Simulation summary

Calculations on CdZn4Se5 (I-4m2) with mBJ yield a theoretical direct gap Eg,dir of 2.663 eV. When Cd0.2Zn0.8Se (alloy, zincblende, F-43m) is measured, the band gap is 2.37 eV (film, 300 K, spectroscopic ellipsometry).
With GLLB-SC, we obtain for SrTiO₃ (Amm2) a CBM effective mass of 0.84 mₑ. Measurements on SrTiO3 (phase not stated) find an electron mass of 4.9 m_e (5.3e+20 carriers per cm³, 4.2 K, density-of-states, all ellipsoids, n-type hydrogen-reduced, magnetic susceptibility).
With PET-MAD-S 1.6 (machine-learned potential), we obtain for NbSi2 (I4/mmm) (on the lattice of WSi2) (remark: without LO-TO splitting) a highest Γ-point phonon frequency of 406 cm⁻¹.
With vdW-DF-cx, we obtain for W₃MoS₈ (P6̄m2) (strained +1.2% in shear between [0001] and [112̄0]) a theoretical direct gap Eg,dir of 1.360 eV. Experiment gives Mo0.25W0.75S2 (alloy, P63/mmc) an optical gap of 1.9 eV (1 layer, reflectance contrast at room temperature).
With GGA-PBEsol, we obtain for PtPb₄ (Ccce) a theoretical electronic band gap of 0.0 eV. In experiments on PtPb4 (tetragonal, related to C16, P4/nbm), the band gap is 0 eV (a metal, no gap).
Calculations on GeSb₂SeTe₃ (Cm) (biaxial ε∥ = -3%, (010) plane) with rev-vdW-DF2 yield a theoretical electronic band gap of 0.0 eV.
Calculations on In₂PAs (P4̄m2) with PBE+rVV10L yield a volume of 28 Å³ per atom.
With GGA-PBEsol, we obtain for HfZrO₄ (P2₁) (biaxial ε∥ = +1.2%, (010) plane) a theoretical direct gap Eg,dir of 3.744 eV.
With GGA-PBEsol, we obtain for GaAl3O6 (R3) (+1.5% uniaxial strain along [0001]) an a-axis length of 4.818 Å, a c lattice constant of 13.32 Å, a ρ of 4.589 g/cm^3, an average nearest-neighbor distance of 1.877 Å, a shortest center-to-vertex distance in the O coordination polyhedron of 1.871 Å and a maximum first-shell bond length around oxygen of 2.100 Å.
Calculations on Nb2WRuO8 (Cmm2) (-1% biaxial strain in the (001) plane) with PET-OMat-S (machine-learned potential) yield a volume of 12 Å³ per atom.
Calculations on WVS₂Se₂ (P3m1) (biaxial ε∥ = +2%, (0001) plane) with r²SCAN+rVV10 yield a magnetic moment per atom of 0.2 Bohr magnetons per atom.
Calculations on tetragonal Nb₄N₃ (at 4 gigapascals) with r²SCAN yield a theoretical electronic band gap of 0.0 eV. When NbN0.75 (alloy) at ambient pressure is measured, the band gap is 0 eV (metallic, no gap).
With HSE06@PBE, we obtain for Al₂PAs (P4̄m2) (+2.4% (001) biaxial strain, out-of-plane dimension fixed) a theoretical electronic band gap of 2.0 eV.
With GGA-PBE, we obtain for Co (Fm3̄m) a θD from the mean sound velocity of 497.1 K. Experimentally, it has a Debye temperature of 410 K (cubic).
Calculations on InGa₅As₆ (P3m1) with PBE+D3(BJ) yield a ΔHf of -0.3 eV per atom.
Calculations on VHfZrNbO₈ (I4̄) (at 4.5 gigapascals) with r²SCAN+D3(BJ) yield a largest atomic spin magnetic moment of 1.486 Bohr magnetons.
With SevenNet-l3i5 (machine-learned potential), we obtain for AgInSn (P3m1) a Voigt–Reuss–Hill shear modulus of 5.57 GPa, a Hill Young's modulus EH of 16.11 GPa, a Poisson's ratio (Voigt–Reuss–Hill average) of 0.446, a longitudinal wave velocity of the polycrystalline aggregate of 2.721 km s⁻¹, a transverse sound velocity vt of the polycrystalline aggregate of 0.849 km s⁻¹ and a θD from the mean sound velocity of 99.18 K.
With GGA-PBEsol, we obtain for Ti₂CoNiSi₂ (Amm2) (+3% (010) biaxial strain, out-of-plane dimension fixed) an average nearest-neighbor distance of 2.426 Å, a shortest center-to-vertex distance in the Co coordination polyhedron of 2.328 Å and a maximum first-shell bond length around cobalt of 2.974 Å.
Calculations on Zr₂Ti₃ (R3̄m) with EAM (force field) yield a Voigt–Reuss–Hill shear modulus of 23.09 GPa, a Hill Young's modulus EH of 64.56 GPa, an elastic constant C11 of 171.8 GPa, an elastic constant C12 of 84.41 GPa, an elastic constant C13 of 59.61 GPa and an elastic constant C33 of 199.2 GPa.
Calculations on wurtzite ZnO (P63mc) (+0.5% uniaxial strain along [0001]) with GGA-PBE yield a lowest Γ-point phonon frequency excluding acoustic modes (imaginary reported as negative) of 92.63 cm⁻¹.
Calculations on ScGe₂SbTe₅ (P3m1) with r²SCAN (remark: doubtful: it includes the strain energy of another functional's geometry) yield a ΔHf of -0.4 eV per atom.
Calculations on Cu2Te (Fm-3m) with GGA-PBE yield a ΔHf of 0.1 eV per atom. Measurements on Cu2Te (phase not stated) find a formation enthalpy of -10 kcal/mol, or -0.145 eV/atom (298 K).
Calculations on Ba₂SnZrO₆ (P4/mmm) with r²SCAN (remark: without LO-TO splitting) yield a highest Γ-point phonon frequency of 711 cm⁻¹.
Calculations on TlAl₂ (P3̄m1) with GGA-PBEsol yield a density of states N(E) averaged over approximately EF ± 0.2 eV of 0.422 states/eV per atom and an average Fermi velocity of 12.09 10⁵ m/s.